| Compound | Symmetry | Case | Method | Remark | Result | observed |
|---|---|---|---|---|---|---|
| dissociative electron capture by gaseous CF3CH2 to give CF3CH⁻ and atomic hydrogen | - | parent molecule: 2,2,2-trifluoroethyl radical | PBE0-D3(BJ)//ωB97X-D3(BJ) | not checked against measurements | thermochemical threshold energy at 0 K 2.83 eV | - |
| the reaction Al(CH3CH(CH2)CH3)(CH3CH(CH3)O)* → Al(CH3CH(CH2)CH3)* + CH3CH(CH3)O* on Al-terminated Al3Ti(110) | - | - | RPBE//rev-vdW-DF2 | the saddle has no imaginary mode on a rigid slab | activation barrier from the adsorbed reactant 0.77 eV | - |
| O at an interstitial site in amorphous Ga-Zn oxide (Ga:Zn = 1:1 at. ratio) | - | at a site where it rests at charge 0 as a peroxide ion, with O bonded to Ga at 1.98 Å, Zn at 2.15 Å, and O bonded to Ga at 1.92 Å, Zn at 1.98 Å, Zn at 2.15 Å | DD-PBE0 | a learned potential made the glass; not checked against measurements, and a related check on crystals missed; one site in one model | transition level below conduction band (0/-2) 1.85 eV; transition level above valence band (0/-2) 2.38 eV | - |
| cyclo[CH2CHCHCHCHCH] adsorbed on Rh(111) precovered with 7.9 CO per nm² | - | 1.01 nm² cell | optB88-vdW//rev-vdW-DF2 | the same calculation in rev-vdW-DF2 missed its lab check on clean surfaces | formation energy (against CH4(g) and H2(g)) 4.89 eV; change in adsorption energy from the clean surface (positive if weaker) 0.76 eV | - |
| the gas-phase dissociative ionization e⁻ + FeO2 → FeO + O⁺ + 2 e⁻ | - | - | CCSD(T)//ωB97X-D3(BJ) | not checked against measurements; some of this molecule's thresholds have a large triples correction; a ground state's spin is unsure | thermochemical threshold energy at 0 K 17.85 eV | - |
| O vacancy with 2 La occupying the place of 2 neighboring Hf in the interfacial region of amorphous HfO2 on amorphous In2O3 | - | distance from interface 1 into the amorphous HfO2: 2.0 Å | hybrid DFT (HSE06) | one site in one model; shallow levels aren't counted | stable charge across the gap of amorphous In2O3 0.00 e | - |
| gaseous MoO(NH2)2 | - | name: diamidooxomolybdenum | ωB97X-D3(BJ) | a ground state's spin is unsure | zero-point energy 1.470 eV; lowest harmonic wavenumber 144 cm-1; highest harmonic wavenumber 3664 cm-1 | - |
| bare CoSi2(111), ending in a Si-Co-Si trilayer | - | C atom (bonded to 2 H, C and S) of intact adsorbed BuSH, coverage 0.91 per nm² | r2SCAN ΔSCF on r2SCAN+rVV10 geometries | its lab check passed, but had no case like this | core-level C 1s binding energy (from the Fermi level, calibrated to one measured line) 284.71 eV | - |
| 6.25 cat.% Y + 6.25 cat.% Gd co-doped tetragonal HfO2 (P42/nmc) with compensating O vacancies on 3.12% of O sites | - | fully relaxed Hf28Y2Gd2O62 supercell, one special quasi-random structure | DFT (r2SCAN) | not checked against measurements; the tetragonal cell is distorted, and is tetragonal only on average; 4f levels left out | calculated band gap (counting any defect levels) 4.84 eV | - |
| HI on the hydroxylated (-111) facet of monoclinic-phase ZrO2 bearing 4.5 bridging OH nm⁻² | - | coverage 0.75 per nm², reacted: split into I (on Zr) and H (on O), 1 I-H bond opened | ωB97M-V//r2SCAN+rVV10 | not checked against measurements; other products may be lower | reactive adsorption energy from the gas (negative if exothermic) -1.92 eV | - |
| adsorbate-free Mo(110) surface | - | ordered monolayer of the phosphonic acid C11H25O3P (R-PO(OH)2 → RPO3H* + ½ H2, R = undecyl) | r2SCAN+rVV10 on rev-vdW-DF2 geometries | not checked against measurements; a small difference, which magnifies errors | reaction energy per added molecule (on going from 3.58 to 4.09 per nm², negative if favourable) -4.8 eV; reaction energy per added molecule (on going from 4.09 to 4.77 per nm², negative if favourable) -4.7 eV | - |
| HBr adsorbed on Si/Ti-terminated C54-TiSi2(131) (axes a < b < c) | - | - | RPBE//rev-vdW-DF2 | the same calculation in rev-vdW-DF2 missed its lab check; some starts fell apart, so it may be short-lived | adsorption energy (negative if bound) 0.24 eV | - |
| gas-phase reaction [Lu(OiPr)3]2 → 2 Lu(OiPr)3 | - | - | ωB97M(2)//PBE0-D3(BJ) | not checked against measurements | dissociation enthalpy at 298 K 319.4 kJ/mol | - |
| amorphous 2:1:1 indium-gallium-zinc oxide | - | O atom (bonded to 2 In and 1 Zn; to 2 In, 1 Ga and 1 Zn without the defect; 3.56 Å from the defect) at interstitial H (charge -1; as a hydroxyl; nearest metals Zn at 2.1 Å, Zn at 2.3 Å, Ga at 2.3 Å, In at 2.7 Å and In at 3.0 Å) | LAK on r2SCAN geometries | such values missed their lab check; a learned potential made the glass; it may ionize in a larger cell; metals trap two of the electrons, and in HSE06 such forms are almost never as stable as charge +1 | quadrupole coupling C_Q of ¹⁷O 3.71 MHz | - |
| gas-phase dissociation Ti(NEt2)2⁻ → Ti(NEt2)⁻ + NEt2 | - | - | ωB97M-V//ωB97X-D3(BJ) | not checked against measurements | dissociation energy at 0 K 3.06 eV | - |
| Re | P63/mmc | As replacing Re at the I2 fault, (0001) plane, | DFT (r2SCAN) | not checked against measurements; the reference site may not be converged | segregation energy (on the site nearest the fault plane, negative if bound) 0.365 eV; segregation energy (on the lowest site near the fault, negative if bound) 0.033 eV | - |
| polar orthorhombic (Pca21) Hf0.5Zr0.5O2 with Sc on 6.25% of the cation sites and compensating vacancies on 1.56% of the O sites | - | (001) film at -1% biaxial strain, one quasi-random Hf15Zr15Sc2O63 cell, uniform polarization reversal with oxygen crossing the cation planes, through Pbcm | r2SCAN+rVV10 | this method missed its lab check; real films switch at far lower fields | intrinsic coercive field from the path's steepest slope (forward) 17.7 MV/cm; intrinsic coercive field from the path's steepest slope (backward) 17.5 MV/cm | - |
| gas-phase reaction Ru(EtCp)(dmpd) + Si(OH)4 → Ru(OSi(OH)3)(EtCp) + Hdmpd | - | second reactant: a molecular model of a silanol, in a model with no Si-H; surface modeled: silica; Hdmpd: 2,4-dimethyl-1,3-pentadiene, dmpd: 2,4-dimethylpentadienyl | transition-state theory with Eckart tunneling on PW6B95-D3(BJ)//ωB97X-D3(BJ) | not checked against measurements; part of the path wasn't followed, so the barrier may be higher | log10 of the rate constant in cm³ molecule⁻¹ s⁻¹ (100 °C, high-pressure limit) -26.9; log10 of the rate constant in cm³ molecule⁻¹ s⁻¹ (200 °C, high-pressure limit) -23.8; log10 of the rate constant in cm³ molecule⁻¹ s⁻¹ (300 °C, high-pressure limit) -22.5; log10 of the rate constant in cm³ molecule⁻¹ s⁻¹ (400 °C, high-pressure limit) -21.5 | - |
| anatase TiO2 with 2 Al for Ti and 1 O vacancy in 8 formula units | - | lowest arrangement found, (101) film at -2% biaxial strain, space group P-1, the ideal anatase cell's axes | r2SCAN+rVV10 | this method missed its lab check; the anatase cell is partly reconstructed; functionals give different space groups; for one orientation of the dopants; r2SCAN+rVV10 missed a lab check of how strain shifts anatase's soft mode | soft-mode frequency along a 357 cm-1; soft-mode frequency along b 132 cm-1; soft-mode frequency along c 333 cm-1; soft-mode share of the ionic permittivity along a 0.11; soft-mode share of the ionic permittivity along b 0.12; soft-mode share of the ionic permittivity along c 0.34 | - |
| dehydrated a-SiO2 (strained, exposed Si sites, 1.4 free OH nm⁻²) | - | F atom (bonded to Hf; one of 3 alike) of intact adsorbed HfF4, at a coverage of 0.69/nm² | r2SCAN ΔSCF on r2SCAN+rVV10 geometries | not checked against measurements; one small patch, and a learned potential made the glass; the surface is metastable, as it has a lower form; partly dissociated, with a bond stretched by over 18%; at best metastable, as a reacted form is lower | core-level F 1s binding-energy shift (relative to F bonded to Hf in gaseous HfF4) -1.69 eV; initial-state part of the F 1s shift (relative to F bonded to Hf in gaseous HfF4) -0.59 eV; final-state (screening) part of the F 1s shift (relative to F bonded to Hf in gaseous HfF4) -1.10 eV | - |
| gas-phase dissociative ionization e⁻ + SnCl4(NCMe) → SnCl4 + MeCN⁺ + 2 e⁻ | - | NCMe: acetonitrile | PBE0-D3(BJ)//ωB97X-D3(BJ) | not checked against measurements | thermochemical threshold energy at 0 K 12.07 eV | - |
| Ag | Fm-3m | - | DFT-PBEsol | - | lattice constant a 4.055 Å | a = 4.086 Å (fcc) |
| Ru(0001), with a quarter layer of O in hcp hollows (2×2) | - | surface Ru atom (bonded to O and 9 Ru, and to In of the adsorbate; 1.2 Å below the adsorbate-free surface's top heavy atom; one of 3 alike) beside reacted InCl3 (split into In (on Ru) and 3 × Cl (on Ru)), coverage 0.99 per nm² | RPBE ΔSCF on r2SCAN+rVV10 geometries | its lab check passed, but had no case like this; other products may be lower | core-level Ru 3d5/2 binding energy (from the Fermi level, calibrated to one measured line) 280.01 eV; core-level Ru 3d5/2 binding-energy shift (relative to the substrate's own line) 0.01 eV | - |
| alpha-Al2O3 | R-3c | Ni interstitial, ground-state configuration in each charge state | DD-r2SCAN | not checked against measurements | relaxation volume (charge +2, Fermi level at the valence band top) 11.0 Å³; relaxation volume (charge +2, Fermi level at the conduction band bottom) 27.1 Å³ | - |